Benchmark for C22H12S4 (C2/c)

Volume
- expt.: 11.47 Å³/atom (173 K, diffraction)
- calculated, r2SCAN+rVV10: 11.17 Å³/atom